First-principles data

We ran GAM on tetragonal O8 Sc1 V2 Y1 (space group I-4m2, No. 119) and found that its average electron effective mass is 1.18 mₑ.

We ran DFT-PBEsol on monoclinic Ba3 S6 Sr1 Zn2 (space group Cm, No. 8) and found that its mean atomic volume is 25.8 Å³/atom.

We ran TM on trigonal Br2 Cl1 Tl3 (space group P-3m1, No. 164) and found that its formation energy per atom is -0.94 eV/atom.

We ran PET-OMAD-S (machine-learned potential) on monoclinic As1 In6 N2 P1 Sb2 (space group Cm, No. 8) and found that its mean atomic volume is 24.9 Å³/atom.

We ran DFT-PBEsol on orthorhombic Ag1 Au1 Sn8 (space group C222, No. 21) (remark: doubtful: the cell and its end members may not have kept one structure) and found that its E$_{mix}$ (ref. AuSn$_4$ and AgSn$_4$, both Ccce) is 0.349 meV atom⁻¹.

We ran DFT-r2SCAN on zinc-blende SiGe (space group F-43m) and found that its cell length a is 5.544 Å, its theoretical density is 3.926 g/cm3, its mean nearest-neighbour (NN) spacing is 2.401 Å, its minimum first-shell distance around Si is 2.401 Å and its largest Si–ligand distance in the first coordination shell is 2.401 Å.

We ran DFT-PBEsol on tetragonal Ag1 C1 La2 Ru1 (space group P4/mmm, No. 123) and found that its bulk modulus is 99 GPa.

We ran DFT (LDA) on cubic As4 C2 Si1 (space group Pn-3m, No. 224) and found that its mean atomic volume is 68.2 Å³/atom.

When orthorhombic Nb1 Si2 Ti1 (space group Immm, No. 71) (at the lattice parameters of TiVSi$_2$) is calculated with HSE12+SOC, the DOS within ~0.2 eV of E$_F$ is 0.333 states/eV per atom and the mean carrier speed at the Fermi energy is 7.333 10⁵ m/s.

When orthorhombic ordered Hf$_{0.75}$Ti$_{0.25}$O$_2$ (space group Immm, No. 71) (at the lattice parameters of Hf$_3$SiO$_8$) is calculated with TM, the calculated bandgap is 2.90 eV.

When Ga7PAs4Sb2 (space group R3m) is calculated with DFT-HSE06, the calculated min. direct gap is 0.437 eV.

We ran HSEsol on rhombohedral O2 Sr1 Tl2 (space group R-3m, No. 166) and found that its calculated min. direct gap is 2.497 eV.

When Ag4Zn2InGa (space group Cmmm) is calculated with r²SCAN+SOC, the formation energy per atom is 0.03 eV/atom.

We ran DFT-PBEsol on orthorhombic Ga1 Nb8 (space group Fmmm, No. 69) and found that its mean atomic volume is 17.3 Å³/atom.

We ran DFT-HSE06 on CaRuCuSi2 (space group I-4m2) and found that its formation energy per atom is -0.52 eV/atom.

When Ga4PAsSb2 (space group Pmm2) (-0.75% uniaxial strain along [010]) is calculated with DFT-PBEsol, the strain energy E$_s$ is 0.304 meV atom⁻¹ and the axial stress under uniaxial loading (tensile positive) is -0.581 GPa.

We ran TPSS on hexagonal C1 N1 Ta1 Ti1 (space group P-6m2, No. 187) and found that its magnetization M is 0.06 μ_B/atom.

We ran TASK on tetragonal Cs1 Rb1 Se1 (space group P4/nmm, No. 129) and found that its average electron effective mass is 0.51 mₑ.

When orthorhombic Ca1 Cl1 I3 Rb2 (space group Immm, No. 71) is calculated with DFT-PBEsol, the shear modulus (VRH average) is 5.69 GPa, the E$_{VRH}$ is 15.14 GPa, the frequency of the highest optical mode at Γ in the computed cell is 285.8 cm-1, the Poisson's ratio (Voigt–Reuss–Hill average) is 0.331, the speed of sound (longitudinal, polycrystalline) is 2.527 km/s and the v$_t$ (polycrystal) is 1.270 km/s.

When K3NaMo2O8 (space group P-3m1) is calculated with evGW0@r²SCAN, the calculated bandgap is 7.48 eV.

We ran PET-OMat-S (machine-learned potential) on orthorhombic Si1 V5 (space group Cmmm, No. 65) (remark: without LO-TO splitting) and found that its ω$_{max}$(Γ) is 380 cm-1.

We ran DFT-r2SCAN on tetragonal Ba1 Cu1 Ge3 (space group I4mm, No. 107) and found that its elastic modulus C$_{33}$ is 108.6 GPa, its elastic modulus C$_{44}$ is 51.77 GPa, its Poisson's ratio (Voigt–Reuss–Hill average) is 0.256, its speed of sound (longitudinal, polycrystalline) is 4.223 km/s, its v$_t$ (polycrystal) is 2.419 km/s and its Θ$_D$ (elastic) is 289.2 K.

When tetragonal Al3 Ni1 Ru2 (space group P4/mmm, No. 123) is calculated with WC, the mean atomic volume is 12.9 Å³/atom.

We ran DFT-r2SCAN on SiN2 (space group Pa-3) and found that its bulk modulus is 351 GPa. Experimentally, it has a bulk modulus of 354 GPa.